{"formula": "Heusler SnCuNi₂", "case": "ε_[110] = +1%, uniaxial", "xc": "HSE06", "calculated band gap [eV]": 0.0}
{"formula": "Zr₄N₂O₅", "sg": "I4cm", "case": "+2% (110) biaxial strain, out-of-plane dimension fixed", "xc": "DD-r²SCANH", "calculated band gap [eV]": 3.9}
{"formula": "Nb₂PtS₄Se₂", "sg": "C2/m", "case": "(010)-plane biaxial strain: -2.4%", "xc": "HSE06+D3(BJ)", "calculated band gap [eV]": 0.0}
{"formula": "Au₃AlO₆", "sg": "P-1", "xc": "HSE06", "calculated band gap [eV]": 2.4}
{"formula": "WGeO₄", "sg": "P4/mmm", "xc": "LDA", "calculated band gap [eV]": 0.0}
{"formula": "VZr₂S₂Se₄", "sg": "P3m1", "xc": "vdW-DF2", "calculated band gap [eV]": 0.0}
{"formula": "Al₃CuNiPdZr₃", "sg": "P-6", "case": "+1.5% (11-20) biaxial strain, out-of-plane dimension fixed", "xc": "HSE06", "calculated band gap [eV]": 0.0}
{"formula": "GeBiSbTe4", "case": "sheet, +3.6% biaxial strain in its plane", "xc": "LDA", "calculated band gap [eV]": 0.0}
{"formula": "infinite-layer CuSrO₂", "xc": "optB88-vdW", "calculated band gap [eV]": 0.0, "experimental value": "CuSrO2 (phase not stated): optical gap 1.8 eV"}
{"formula": "potassium hexachlorocadmate", "sg": "R-3c", "case": "(0001)-plane biaxial strain: -3%", "xc": "r²SCAN", "calculated band gap [eV]": 4.8}
{"formula": "CuSrSeF", "sg": "P4/nmm", "case": "+1.5% (001) biaxial strain, out-of-plane dimension fixed", "xc": "RS-DDH", "calculated band gap [eV]": 2.4, "experimental value": "CuSrSeF (P4/nmm): optical gap 2.8 eV (at an unstated temperature, by optical transmission, on a film)"}
{"formula": "Al₂Ni₃PdZr₂", "sg": "P3m1", "xc": "HSE06", "calculated band gap [eV]": 0.0}